[PBE+D3(BJ)] orthorhombic antimony selenobromide (SbSeBr) (Pnma): density = 5.514 g/cc, mean nearest-neighbour distance = 2.763 Å, a = 8.271 Å, cell length b = 3.997 Å, lattice parameter c = 10.23 Å, mean Se-site bond distance (CN = 3) = 2.739 Å; vs experiment: density 5.57 g/cm³ (298 K, X-ray); SbSeBr (Pnma): a = 8.321, b = 4.017, c = 10.23 Å (film, X-ray diffraction, on the paper's own axes)
[PBEsol] B1 potassium fluoride, pressure: 2.5 GPa: V/N = 17.5 Å³/atom; vs experiment: KF (Fm-3m) at ambient pressure: volume 19.11 Å³/atom (diffraction)
[PBE] WPCl, two-dimensional structure, under an in-plane biaxial strain of +4% (remark: without LO-TO splitting): highest phonon wavenumber at q = 0 (without LO–TO splitting) = 347 cm^-1
[PBEsol] vacancy-ordered double perovskite cesium hexachlorostannate (remark: doubtful): orientationally averaged effective hole mass (harmonic average) = 1.672 mₑ
[PBEsol] WC-type niobium nitride: electronic density of states near the Fermi level (within about 0.2 eV) = 0.120 states/eV per atom, relative energy (rocksalt phase = 0) = -179.4 meV per atom
[HSE06@PBE] tetragonal K2HgO2 (I4/mmm), (110) plane strained biaxially by -3%: theoretical band gap E_g = 3.50 eV
[PBE] cubic Li3Pb (Fm-3m): softest optical mode frequency at q = 0 (negative if unstable) = 190.8 cm^-1
[EAM (force field)] FeCoPdNi (Pmmm): polycrystalline shear modulus in the Voigt-Reuss-Hill approximation = 52.62 GPa, E_VRH = 141.8 GPa